First-principles data

Calculations on Ge$_3$IrLa in No. 107 (at 6 GPa) with GGA-PBE yield a lattice parameter a of 4.397 Å, a lattice constant c of 10.00 Å, a calculated density of 9.430 g/cm3, an avg. NN distance r$_{NN}$ of 2.577 Å, a minimum first-shell distance around Ir of 2.389 Å and a longest Ir bond length in the first coordination shell of 2.444 Å. Experimentally, Ge3IrLa (I4mm) at ambient pressure has a = 4.434 Å (single crystal, 300 K, single-crystal X-ray diffraction).

With LDA, we obtain for AlPt$_3$ in No. 221 (on the lattice of FePt3) (remark: without LO-TO splitting) a highest phonon wavenumber at q = 0 (without LO–TO splitting) of 237 cm⁻¹.